Formula	Symmetry	Case	observed	Theory	Remark	Result
Hf4ZnPb2	I4/mmm	-	-	r²SCAN+rVV10	-	density 11.93 g/cc; E$_{coh}$ 5.04 eV per atom; total density of states (TDOS) at E$_F$ 0.537 per eV per atom
Tm$_3$Ru$_2$	I4/mmm	-	-	r2SCAN meta-GGA	-	enthalpy of formation -0.50 eV per atom
Sc2HfN3	P-3m1	-	-	r2SCAN meta-GGA	-	density 7.51 g/cc; energy relative to competing phases 13 meV atom⁻¹; E$_{coh}$ 6.95 eV per atom; total density of states (TDOS) at E$_F$ 0.17 per eV per atom
HgIn$_{14}$Ge$_6$S$_{28}$	P$\bar{1}$	-	-	r²SCANh	-	enthalpy of formation -0.57 eV per atom
Be2PN3	Cmc21	-	-	r2SCAN meta-GGA	-	enthalpy of formation -1.17 eV per atom
Ca$_2$PbSnTe$_4$	R$\bar{3}$m	-	-	HSE06 hybrid DFT	-	computed minimum direct energy gap 1.73 eV; computed electronic band gap E$_g$ with SOC included 1.11 eV
U$_2$V$_2$O$_9$(SeO$_4$)$_2$	P$\bar{1}$	-	-	r²SCAN+rVV10	-	average volume per atom 14.9 Å³ per atom
ErSc$_4$SbAs$_4$	I4/m	face: (0 0 1)	-	r2SCAN meta-GGA	-	{001} Wulff area fraction 37 %
Rb$_2$CoTe$_3$O$_{12}$	R$\bar{3}$m	-	-	r²SCAN+U	-	average volume per atom 13.8 Å³ per atom
CsAsSeS$_5$	Pmn2$_1$	-	-	r²SCAN+rVV10	-	density 3.16 g/cc; E$_{coh}$ 3.12 eV per atom
ZnB6N6(0001) slab	P-62m	-	-	r2SCAN meta-GGA	-	surface energy γ 0.06 J m-2
KBiTeS	P2$_1$/m	-	-	r²SCAN+rVV10	-	enthalpy of formation -0.81 eV per atom
W$_2$NiRu	P4/mmm	-	-	r2SCAN meta-GGA	-	net spin moment 0.00 μ_B/atom
ErMoO4Cl	C2/m	-	-	r²SCAN+rVV10	4f moments left out	net spin moment 0.00 μ_B/atom
Li$_7$BiTe$_2$	Immm	-	-	r²SCAN+rVV10	-	density 4.01 g/cc; energy relative to competing phases 37 meV atom⁻¹; E$_{coh}$ 2.81 eV per atom
Cr$_2$Si	I4/mmm	-	-	revTPSS	-	net spin moment 0.00 μ_B/atom
B$_4$AsP$_3$	I$\bar{4}$2m	-	-	the study of doping limits (r²SCAN, against HSE06's band edges)	-	p-type pinning energy relative to the VBM -0.96 eV; n-type doping limit (E$_{CBM}$ − E$_F$) -0.39 eV
Rb$_4$La$_4$Ta$_7$ReO$_{28}$	Cm	-	-	r²SCANh	-	enthalpy of formation -3.10 eV per atom
KGd$_3$O$_2$NBr$_3$	Fmmm	-	-	r²SCAN+rVV10	-	density 5.59 g/cc; energy relative to competing phases 69 meV atom⁻¹; E$_{coh}$ 5.49 eV per atom
NdTaO$_4$	P2/c	-	NdTaO4 (C2/c): volume = 13.06 Å³/atom (diffraction)	GGA-PBEsol	-	average volume per atom 13.1 Å³ per atom
BaThW$_4$Si$_4$C$_2$	P4/mmm	-	-	GGA-PBEsol	-	enthalpy of formation -0.35 eV per atom
Hf15Ni29CdAl15	I-4	-	-	r2SCAN meta-GGA	-	enthalpy of formation -0.60 eV per atom
TiWPd$_6$	P4/mmm	-	-	r2SCAN meta-GGA	-	density 12.21 g/cc; energy relative to competing phases 62 meV atom⁻¹; E$_{coh}$ 4.98 eV per atom; total density of states (TDOS) at E$_F$ 0.48 per eV per atom
CoPt$_2$O	C2/m	-	-	r2SCAN meta-GGA	-	bulk modulus B$_0$ 205 GPa